Simulation summary

- ordered Ta0.75Nb0.25C (110) (P4/mmm, No. 123), 4.5 Å slab: DFT (PBE) average nearest-neighbour interatomic distance 2.154 angstrom, distance between the top and bottom atomic planes of the slab 2.313 angstrom, smallest interatomic separation 2.146 angstrom
- bct elemental tin (110) (I4/mmm, No. 139), 5.0 Å slab: DFT (PBEsol) work function Φ 4.3 eV [measured: Sn (I41/amd): work function 4.38 eV (clean surface in vacuum)]
- TiPtSe4 (P-3m1), S substituting for Se (next to 3 Ti), 1 in 16: rev-vdW-DF2 electronic DOS in a window of about ±0.4 eV centered on the Fermi energy 0.310 states/eV per atom
- TaWMo (I4mm, No. 107), Mo_W⁰, relative to the pure elements, supercell of 27 atoms: optB88-vdW (remark: doubtful: it includes the strain energy of another functional's geometry) defect formation enthalpy ΔH_f -0.1 eV
- C15 CaAl2 (Fd-3m, No. 227): DFT (r2SCAN) electronic DOS in a window of about ±0.4 eV centered on the Fermi energy 0.440 states/eV per atom
- HfWO4 (100) (P2_1, No. 4), 9.8 Å slab: rSCAN conduction band minimum below the vacuum level 4.4 eV
- NiFe (C2/m): revPBE total magnetic moment per atom 1.6 μB per atom [measured: Fe0.5Ni0.5 (alloy, Fm-3m): saturation moment per atom 1.65 μB (magnetisation)]
- elemental silicon, (001)-oriented film, approximately 10 Å thick, with Pb on the outermost Si sites: DFT (PBEsol) (remark: doubtful) electronic DOS in a window of about ±0.2 eV centered on the Fermi energy 0.336 states/eV per atom
- Hf2ZrNbO8 (Amm2, No. 38), V_Hf⁰, relative to the pure elements, supercell of 24 atoms: DFT (PBE) (remark: doubtful: it includes the strain energy of another functional's geometry) defect formation enthalpy ΔH_f 9.7 eV
- CaZrCo4Si4 (010) (C2/m, No. 12), 3.8 Å slab: DFT (r2SCAN) (remark: doubtful: it includes the strain energy of another functional's geometry) E_surf 2.2 J/m^2
- MgCd4ZnS6 (P3m1, No. 156), Hg_Cd (site 3 of 4), 1/16 substitution: DFT (LDA) theoretical maximum gap around the Fermi energy 1.091 eV, theoretical energy gap between occupied and unoccupied states 1.091 eV
- K4Na4AsPCl2 (Pm): DFT (PBEsol) B_0 15 GPa